With HSE06@PBE, we obtain for wurtzite CdS (space group P63mc) a theoretical largest spacing between adjacent energy levels near the Fermi level of 2.063 eV and a theoretical energy gap between occupied and unoccupied states of 2.063 eV. Experimentally, it has a band gap of 2.4 eV (greenockite). With GGA-PBE, we obtain for neutral F in an interstitial position (F_i) in AsGa3Sb2 (space group I-4m2) (calculated in a cell of 30 atoms) a theoretical energy gap between occupied and unoccupied states of 0.000 eV. Calculations on PbSe (space group Cmcm) with HSE06@PBE yield a theoretical direct gap E_g,dir of 1.149 eV. When PbSe (rocksalt, Fm-3m) is measured, the smallest direct gap is 0.29 eV (300 K, direct). With optB88-vdW, we obtain for the (100) face of AlMoW (space group I4mm) (8.1-Å-thick slab) a theoretical electronic band gap of 0.00 eV. With GGA-PBEsol, we obtain for the (0001) face of D019 InTi3 (space group P63/mmc) (4.7-Å-thick slab) an average nearest-neighbor distance of 2.703 Å, a film thickness measured between the outermost atomic centers of 2.949 Å and a min. internuclear distance of 2.629 Å. Calculations on AgZn3 (space group P-6m2) with GGA-PBE yield a volume per atom of 15.7 Å3/atom. Calculations on the (110) face of anatase IrO2 (space group I41/amd) (4.1-Å-thick slab) with r2SCAN+D3(BJ) yield a D(E) averaged from about 0.2 eV below to about 0.2 eV above E_F of 0.772 states/eV per atom. Calculations on a 2D form of MoS6Se2W3 (space group Cm) (1L) with HSE06@PBE yield a theoretical direct gap E_g,dir of 2.321 eV. Calculations on a (11-20) surface slab of Cs2O (ca. 8 Å thick, outermost cesium exchanged for rubidium) with r²SCAN yield a theoretical direct gap E_g,dir of 0.609 eV. Calculations on a (001) film of ZrSb (about 8 Å thick) with GGA-PBEsol yield an a of 5.614 Å, a unit cell dimension b of 5.614 Å, an average nearest-neighbor distance of 2.886 Å and a vertical distance between the top and bottom atoms of 7.030 Å. Calculations on ZnCdIn4O8 (space group F-43m) with MACE-MPA-0+D3(BJ) (machine-learned potential) yield an enthalpy of formation of -1.69 eV atom⁻¹. Calculations on rock-salt CdO with WC yield a volume per atom of 13.0 Å3/atom. Experiment gives it a volume of 12.95 Å³/atom (diffraction). Calculations on ordered ZnTe0.25Se0.75 (space group P-43m) with PET-OMAD-S+D3(BJ) (machine-learned potential) yield a modulus of rigidity (Hill average) of 26.17 GPa, an isotropic Young's modulus in the Voigt–Reuss–Hill (VRH) scheme of 69.08 GPa, a maximum phonon frequency at Γ (simulation cell) of 217.7 cm⁻¹ and a ZnSe–ZnTe mixing energy (F-43m endmembers as reference) of 16.91 meV per atom. With r²SCAN, we obtain for an Al-on-Si substitution (Al_Si) (site 1 of 2) in C4Si2TaTi (space group P3m1) (dopant: Al, 25%) a D(E) averaged from about 0.4 eV below to about 0.4 eV above E_F of 0.279 states/eV per atom. Calculations on Ag2BaS4Ti (space group I222) with PET-OMat-S (machine-learned potential) (remark: without LO-TO splitting) yield a highest Γ-point phonon frequency of 399 cm⁻¹. With GGA-PBE, we obtain for V substituting for Hf in HfZr2CN2 (space group P3m1) (1 in 4) a D(E) averaged from about 0.4 eV below to about 0.4 eV above E_F of 0.337 states/eV per atom. With rVV10, we obtain for AlB5N6 (space group P-62m) a volume per atom of 9.8 Å3/atom. With GGA-PBE, we obtain for wurtzite CdTe (space group P63mc) an a of 4.658 Å, a c-axis lattice parameter of 7.639 Å, a mass per unit volume of 5.552 g/cm^3, an average nearest-neighbor distance of 2.855 Å and a min. internuclear distance of 2.855 Å. When CdTe (P63mc) is measured, a = 4.57, c = 7.47 Å and the density is 5.9 g/cm³ (wurtzite, 300 K). With PBE+D3(BJ), we obtain for Bi2Se3 (space group C2/m) a volume per atom of 28.2 Å3/atom. In the lab, Bi2Se3 (R-3m) shows a volume of 28.38 Å³/atom (diffraction). Calculations on NbO8Ti2W (space group Immm) with GGA-PBEsol yield a WTiO4–NbTiO4 mixing energy (Cmmm endmembers as reference) of -0.487 meV per atom. With GGA-PBE, we obtain for Pb substituting for Ti in a sheet of TiCl3 (1 in 8) a net spin magnetic moment per cell of 6 Bohr magnetons and a maximum local spin moment of 0.814 Bohr magnetons. Calculations on an Al-on-Ga substitution (Al_Ga) (site 2 of 4) in ordered GaTe0.25Se0.75 (space group P3m1) (substitution level 1/16) with HSE06@PBE yield a theoretical largest spacing between adjacent energy levels near the Fermi level of 1.108 eV and a theoretical energy gap between occupied and unoccupied states of 1.108 eV. Calculations on the (001) face of delta′-NTi2 (space group I41/amd) (11.0-Å-thick slab) with GGA-PBE yield a specific surface energy of 1.94 J m⁻². Calculations on CoFe2Mn2 (space group C2/m) with PET-OMat-S (machine-learned potential) (remark: without LO-TO splitting) yield a highest Γ-point phonon frequency of 294 cm⁻¹.